MoCoAgCu in No. 216 / PET-OMat-S (machine-learned potential) / average volume per atom: 13.8 Å³/atom
fcc palladium, (001)-plane biaxial strain: +0.75% / GFN1-xTB (tight binding) / average volume per atom: 15.8 Å³/atom; vs experiment: unstrained Pd (Fm-3m): volume 14.71 Å³/atom (diffraction)
alpha-tin / DFT-PBEsol / average volume per atom: 34.8 Å³/atom; vs experiment: volume 34.19 Å³/atom (diffraction)
rock-salt SrSe in Fm-3m, -2.4% uniaxial strain along [110] / revPBE / average volume per atom: 31.8 Å³/atom; vs experiment: unstrained SrSe (Fm-3m): volume 30.23 Å³/atom (diffraction)